Crystal; Space group; expt.; Theory; Atomic volume [Å^3/atom]
NaCrSi₂O₆; C2/c, #15; volume 10.47 Å³/atom (diffraction); r²SCAN+U, at 300 K with vibrations; 10.6